Formula  Space group  Functional  C33 [GPa]  C44 [GPa]  C66 [GPa]  measured
chalcopyrite ZnGeP2  I-42d  vdW-DF-cx  126  64.8  64.3  -
alpha-quartz-type gallium arsenate  No. 152  r2SCANh  99.4  29.4  16.8  C33 103.5 GPa (single crystal, Brillouin spectroscopy), C44 30.7 GPa (single crystal, Brillouin spectroscopy), C66 19.2 GPa (experiment quoted from Cambon et al.)
iron chromite (FeCr₂O₄)  No. 227  DFT (LDA)  284  63.2  63.2  C44 117 GPa (chromite, spinel, single crystal, 298 K)
chalcopyrite CuGaSe2  I-42d  HSEsol  102  44.9  44.7  -
zirconium disilicide (ZrSi₂)  No. 63  PBE+D3  300  119  121  -
Mo  Im-3m  revTPSS  499  114  114  C44 110 GPa (bcc)
SrIn₂As₂  No. 194  BLYP  72.7  23.9  27.1  -
YAlO3  Pnma  DFT-r2SCAN  389  147  170  -